Computed values

In experiments on BaZrO3 (Pm-3m), the static permittivity is 40 (ceramic, at 7 GHz). At the DFT (r2SCAN) level, cubic barium zirconate (space group Pm-3m, #221) shows a static dielectric constant κ of 54.3.
At the DFT (r2SCAN) level, Zr3Al3C5 (space group P63/mmc, #194) shows a reflectance contrast between polarisations at 555 nm of 12 points.
At the DFT (r2SCAN) level, Sc6NbO12 (space group R-3, #148) (remark: the magnetic order is undecided) shows a max. atomic moment of 0.09 μB, a spontaneous magnetization of 0.05 T, a Fermi-level spin polarization magnitude of 92 % and an energy change from FM to the most stable non-FM ordering of 2 meV per magnetic atom.
Experiment gives PrN (Fm-3m) a volume of 17.07 Å³/atom (diffraction). According to r2SCAN+rVV10, rock-salt praseodymium nitride has a mean atomic volume of 17.6 Å³ per atom.
According to DFT (r2SCAN), LiMnHfSe4 (space group Imma, #74) has a magnetic moment per atom of 0.00 μ_B/atom.
According to DFT (r2SCAN), Fe5Pd (space group Cmmm) has a ρ_calc of 8.54 g cm⁻³, an E_hull (compound itself excluded from the hull) of 24 meV atom⁻¹, a cohesive energy of the solid of 4.59 eV/atom and a total DOS at the Fermi energy of 0.57 per eV per atom.
At the DFT (r2SCAN) level, Sr2PrSbO6 (space group Fm-3m, #225) (remark: 4f moments left out) shows a magnetic moment per atom of 0.00 μ_B/atom.
At the Boltzmann equation in PET-OMat, on a structure that the potential relaxed and DFT didn't, with W's mass set to 127.6 level, FeCrWO6 (space group P42nm, #102) (temperature: 300, mass of: W, mass: 127.6) shows a κC/(κP + κC) at T = 300 K (MLIP-based phonon BTE, mass substitution on one element) of 2.66 %, a four-phonon scattering fraction for heat-carrying phonons at 300 K (BTE, MLIP, one element's mass changed) of 2.5 %, a Λ50 at 300 K (phonon BTE, MLIP, mass of one element changed) of 61.5 nm, an a-axis phonon thermal conductivity κph at T = 300 K (Boltzmann transport, machine-learned force field, one element's mass artificially changed) of 13.89 W m⁻¹ K⁻¹, a κph,b (300 K, BTE with an ML potential, modified mass for one atomic species) of 13.89 W m⁻¹ K⁻¹ and a lattice thermal conductivity along the c axis at 300 K (BTE, machine-learning potential) with the atomic mass of one element changed of 15.21 W m⁻¹ K⁻¹.
According to DFT (r2SCAN), sodium gallium hydride (space group Cmcm, #63) has a G of 9 GPa and a tensile modulus of 22 GPa.
According to hybrid DFT (HSE06), MgSn2O5 (space group Cmcm, #63) has a calculated direct gap Eg^dir of 3.76 eV and a bandgap calculated with spin–orbit coupling (SOC) of 3.60 eV.
According to phonons at Γ and the response to a field (r2SCAN+rVV10), TlCuPSe3 (space group P21/c, #14) has a zero-frequency dielectric constant ε(0) given to AMSET of 23.3 and an effective polar optical phonon energy ħω_po of 7 meV.
When GaAs0.5Sb0.5 (alloy, F-43m) is measured, the band gap is 0.81 eV. At the HSE06+D3 level, Ga2SbAs (space group I-42d) shows a calculated bandgap energy of 1.28 eV.
According to DFT (r2SCAN), AuSbF6 (space group P-1, #2) has a bulk elastic modulus of 16 GPa.
At the r2SCAN+rVV10 level, Pt2ZnGa (space group Fm-3m, #225) shows an enthalpy of formation of -0.56 eV/atom.
At the rev-vdW-DF2 level, SrCuSF (space group P4/nmm) shows a magnetic moment per atom of 0.00 μ_B/atom.
At the DFT (r2SCAN) level, BaBiSb (space group P21/m) (wavelength: 1550, thickness: 10) (remark: only rough, in a semimetal) shows a ratio of the second-largest to the largest principal plasma energy of 0.73.
According to DFT (r2SCAN), MnGa4 (space group Im-3m, #229) has a ρ_calc of 6.42 g cm⁻³, an E_hull (compound itself excluded from the hull) of -36 meV atom⁻¹, a cohesive energy of the solid of 3.06 eV/atom and a total DOS at the Fermi energy of 0.22 per eV per atom.
At the hybrid DFT (HSE06) level, Ga2GeO5 (space group Pnnm, #58) shows a magnetic moment per atom of 0.00 μ_B/atom.
In experiments on Sr2ScSbO6 (tetragonal), the density is 5.49 g/cm³. According to DFT (r2SCAN), Sr2ScSbO6 (space group P21/c, #14) has a ρ_calc of 5.58 g cm⁻³, an E_hull (compound itself excluded from the hull) of -94 meV atom⁻¹ and a cohesive energy of the solid of 5.69 eV/atom.
According to the Boltzmann equation for a metal (r2SCAN, scaled by Ziman's formula, with PBEsol's spin-orbit correction), CePd5Ag2 (space group I4/mmm, #139) has an electrical resistivity due to phonon scattering at 77 K in the Ziman approximation, using r2SCAN with any correction for spin-orbit interaction of 4.45 uOhm cm.
According to DFT (r2SCAN), Ti4GaN2 (space group Cmcm, #63) has a ρ_calc of 5.56 g cm⁻³, an E_hull (compound itself excluded from the hull) of 31 meV atom⁻¹, a cohesive energy of the solid of 5.83 eV/atom and a total DOS at the Fermi energy of 0.43 per eV per atom.
At the the Bethe-Salpeter equation for an X-ray absorption spectrum (on r2SCAN's bands) level, PrLuO3 perovskite (remark: at one of O's 2 sites) shows a X-ray absorption cross section at the first maximum of the oxygen K edge from the Bethe–Salpeter equation of 2.65 Mb.
Experiment gives Sb2O3 (orthorhombic, Pccn) an optical gap of 3.3 eV. Experiment gives Sb2O3 (phase not stated) a band gap of 4.2 eV. Experiment gives Sb2O3 (valentinite, Pccn) a density of 5.76 g/cm³ (298 K). At the HSE06+D3 level, γ-antimony trioxide shows a calculated direct gap Eg^dir of 3.45 eV, a bandgap calculated with spin–orbit coupling (SOC) of 3.16 eV, a ρ_calc of 6.24 g cm⁻³ and an E_hull (compound itself excluded from the hull) of 28 meV atom⁻¹.
At the derived from AMSET without the carriers' screening of phonons (r2SCAN's bands fitted to HSE06's, with spin-orbit coupling), and from the phonons' Boltzmann equation (r2SCAN) level, Mg5CdO6 (space group P-3m1, #164) (temperature: 900, bands: hse06, carriers: electrons, doping: 19) shows a dimensionless figure of merit at 900 K, optimised over electron concentration, with the phonon thermal conductivity scaled from 300 K of 0.024.